[MACE-MPA-0 (machine-learned potential)] YSc4GaN6 (space group P4mm): mean atomic volume = 12.0 Å3/atom
[PBEsol] silver metaphosphate (space group R3m): mean atomic volume = 13.7 Å3/atom; vs expt.: AgPO3 (P21/c): volume 13.11 Å³/atom (diffraction)